With r2SCAN, from the optical spectrum, we obtain for MgPd2Sn (I4/mmm) a plasma frequency of the conduction electrons of 6.69 eV. With linear response in r2SCAN, we obtain for hexagonal niobium diboride an electron-phonon mass enhancement parameter λ at the r2SCAN level of 0.81. In the lab, NbB2 (P6/mmm) shows an electron–phonon coupling constant of 0.36 (polycrystal, by McMillan's formula, McMillan formula from calorimetric Tc and Debye temperature). With r2SCAN+rVV10, we obtain for SrCaTi2O6 (strontium calcium titanium oxide) (#26) a mass density of 4.61 g/cm^3, a ΔE vs. competing phases of 14 meV/atom and a cohesive energy of the solid of 6.61 eV/atom. With r2SCAN, we obtain for Pt2CuIn intermetallic (#123) a V/N of 15.3 Å³/atom. Calculations on CsPaO3 (cesium protactinium oxide) (#221) with PBEsol, at 300 K with vibrations yield a V(300 K) from PBEsol including phonons of 17.20 Å³/atom. With r2SCAN+rVV10, we obtain for YGaC (yttrium gallium carbide) (#63) a ΔHf of -0.47 eV/atom. With r2SCAN+rVV10, we obtain for BaAuSF (Cmme) a ΔHf of -2.29 eV/atom. With r2SCAN, we obtain for CaNi2P2 (calcium nickel phosphide) (#139) an electrical resistivity at 300 K of 14.1 uOhm cm. With r2SCAN, we obtain for PdSn4 intermetallic (#229) a ΔHf of 0.04 eV/atom. Experimentally, PdSn4 (Ccce) has a formation enthalpy of -135 kJ/mol. Calculations on RbAc2CuSeS3 (#63) with r2SCAN yield a V/N of 29.8 Å³/atom. Calculations on Tc2RhSi2 (technetium rhodium silicide) (#139) with PBEsol yield a mass density of 9.13 g/cm^3 and a DOS at the Fermi level of 0.61 per eV per atom. With r2SCAN+rVV10, we obtain for K4BaV2S8 (potassium barium vanadium sulfide) (#72) a V/N of 26.8 Å³/atom. When it is measured, the volume is 27.10 Å³/atom (153 K, diffraction). With r2SCAN, averaged at 300 K, we obtain for Sr2BiTaO6 (strontium bismuth tantalum oxide) (#14) a ⟨mh*⟩ of 0.60 m_0. Calculations on YScS3 (yttrium scandium sulfide) (#63) with r2SCAN+rVV10 yield a calculated E_gap of 0.72 eV. Calculations on GaSeBr (P63mc) with a calculation of effective masses (r2SCAN on HSE06+D3's structure, without spin-orbit coupling) yield a mh* along the lightest direction of 1.64 m_0, an effective hole mass mh* along the direction of largest mass of 3.74 m_0, a splitting between the top two valence bands at the VBM of 0.00 eV, a minimum interband spacing to the next-higher band over near-edge electron states of 0.53 eV and a smallest separation ΔE_min to the next band for near-edge hole states of 0.00 eV. Calculations on SrCaCu2Sb4 (strontium calcium copper antimonide) (#99) with r2SCAN+rVV10 yield a width of the transparency window above the lowest plasmon of 0.00 eV, a hyperbolic window width ΔE of 0.28 eV, a CIE 1976 a,b chroma of 31, a CIE L* of 74, a red–green coordinate a* of 9 and a yellowness (b*) of 29. With HSE06, we obtain for LiCaAs (lithium calcium arsenide) (#62) a calculated E_gap of 1.83 eV. With HSE06, we obtain for SrZn2Sb2 (P-3m1) a calculated smallest direct gap of 0.33 eV, a mass density of 5.58 g/cm^3 and a ΔE vs. competing phases of -57 meV/atom. Experimentally, SrZn2Sb2 (P-3m1) has a band gap of 0.27 eV (polycrystal, thermal gap from the Seebeck maximum). With r2SCAN, we obtain for LiSr2CuH6 (lithium strontium copper hydride) (#221) a calculated E_gap of 0.74 eV. With r2SCAN, we obtain for BaZrB2O6 (#31) a ΔHf of -3.09 eV/atom. Calculations on K2PdPt intermetallic (#115) with optB86b-vdW yield a V/N of 32.9 Å³/atom. With the Bethe-Salpeter equation (on r2SCAN's bands), we obtain for Nb2S3Cl4 (#1) (gap: HSE06) an Eb^BSE (lowest singlet exciton) of 1.217 eV and an exciton singlet–triplet splitting of 349.3 meV. With HSE06, we obtain for zinc-blende indium antimonide a calculated E_gap of 0.37 eV. In experiments on InSb (F-43m), the band gap is 0.17 eV (zincblende, 300 K). Calculations on BaSr2TiO5 (P4/mmm) with HSE06 yield a calculated E_gap of 2.88 eV. With r2SCAN, from the optical spectrum, we obtain for Na7CdBC57 (P1) a plasma frequency of the conduction electrons of 2.91 eV. Calculations on Li2VO3 (lithium vanadium oxide) (#70) with r2SCAN+U yield a max. atomic moment of 0.78 Bohr magnetons, a μ_0M_s of 0.00 T and a lowest energy among non-FM spin configurations, referenced to FM of -8 meV per magnetic atom. Calculations on SrSn2As2 (strontium tin arsenide) (#164) with r2SCAN yield a total magnetic moment per atom of 0.00 Bohr magnetons per atom. Calculations on BaTeS3 (#11) with r2SCAN yield a mass density of 4.04 g/cm^3, a ΔE vs. competing phases of 10 meV/atom and a cohesive energy of the solid of 3.69 eV/atom. Calculations on NiPdZn2 intermetallic (#47) with r2SCAN yield a ΔHf of -0.41 eV/atom. Calculations on Mg2Ir5ZnB2 (magnesium iridium zinc boride) (#127) with r2SCAN yield a ΔHf of -0.51 eV/atom. With r2SCAN+rVV10, averaged at 300 K, we obtain for Ag2HgSiSe4 (Pc) a ⟨mh*⟩ of 0.78 m_0. Calculations on bismuth selenochloride (#62) with r2SCAN+rVV10 yield a calculated E_gap of 2.15 eV.